formula & symmetry & case & experimental value & method & volume [Å³/atom] \\
\hline
Tl$_2$PBi & I$\bar{4}$2d, #122 & - & - & MACE-MPA-0 (machine-learned potential) & 34.2 \\
Zn2ScPd2 & C2/m & - & - & DFT-r2SCAN & 15.8 \\
Ba$_2$Mg$_3$In & R$\bar{3}$m, #166 & - & - & HISS & 33.1 \\
Sn$_{11}$C & P3m1, #156 & - & - & optB88-vdW & 33.1 \\
Cs$_5$HBr$_4$ & I4/m, #87 & - & - & PET-MAD-S 1.6 (machine-learned potential) & 46.0 \\
B2 LuZn & Pm$\bar{3}$m, #221 & - & volume = 21.27 Å³/atom (diffraction) & r2SCAN+SOC & 20.8 \\
Ba$_2$TlTaO$_6$ & Fm$\bar{3}$m, #225 & under uniaxial strain of +1.6% in the [001] direction & - & DFT-HSE06 & 15.0 \\
SnC$_2$N$_2$Te$_2$ & P$\bar{1}$, #2 & - & - & r2SCAN+rVV10 & 24.1 \\
stannite Cu$_2$CdSnSe$_4$ & - & - & volume = 24.26 Å³/atom (diffraction) & PET-OMAD-S (machine-learned potential) & 24.0 \\
Mg$_4$TaNbN$_6$ & Cm, #8 & under biaxial strain of +1.6% in the (100) plane & - & DFT-PBEsol & 13.3 \\
CsBrF$_2$ & R$\bar{3}$m, #166 & under biaxial strain of +1.5% in the (0001) plane & - & DFT-r2SCAN & 24.2 \\
SrRu$_2$GeAs & I4mm, #107 & - & - & DFT-r2SCAN & 19.2 \\
YScAs$_2$O$_8$ & I$\bar{4}$m2, #119 & - & - & MACE-MPA-0 (machine-learned potential) & 12.9 \\
Ni4SnSiO8 & F-43m & - & - & r2SCAN+rVV10 & 10.1 \\
La$_2$NiO$_2$ & I4/mmm, #139 & - & - & DFT-HSE06 & 17.3 \\
Ca$_2$MnN$_2$ & C2/m, #12 & - & - & DFT-PBEsol & 14.9 \\